Computed values

- Ru3Co [P-6m2, #187]: r2SCAN mass density 11.62 g/cm3, energy above the convex hull of competing phases 108 meV/atom, E_coh 5.80 eV/atom, D(E_F) 0.81 per eV per atom
- VNi20Sn2B6 [Fm-3m]: r2SCAN largest local moment 0.82 μ_B, magnetic polarization J 0.04 T, magnitude of the spin polarization at the Fermi level 37 %, min(E_non-FM) − E_FM 8 meV per magnetic atom
- (01-18) Ni2Nd2S surface [R-3m, #166]: r2SCAN workfunction 3.3 eV
- CoCuBe2 [P4/mmm], (112) surface: r2SCAN workfunction 4.5 eV
- SnTiZn2N4 [Pmn21, #31]: DD-r2SCANH with spin-orbit coupling calculated band-gap energy 3.4 eV
- TiZr30CrO15N33 [P1, #1]: r2SCAN (remark: the magnetic order is undecided) largest local moment 0.91 μ_B
- La2O2Te [I4/mmm, #139]: BEEF-vdW atomic volume 23 Å^3/atom [experiment: volume 22.13 Å³/atom (diffraction)]
- Si2As2O7 [P-1, #2]: HSE06 calculated band-gap energy 5.5 eV